Calculated properties

1. sodium tungsten nitride (Na3WN3) (Aem2, No. 39): DFT-r2SCAN formation energy -0.58 eV per atom [lab value: Na3WN3 (Cc): formation enthalpy -358.7 kJ/mol (high-temperature calorimetry)]
2. cesium lithium gold sulfide (CsLi2Au3S3) (Pmma, No. 51): r2SCAN+rVV10 formation energy -0.81 eV per atom
3. Zr3TiCdAl2 (Pmmm): DFT-r2SCAN formation energy -0.35 eV per atom
4. KMgH3 (Pm-3m): DFT-HSE06 formation energy -0.30 eV per atom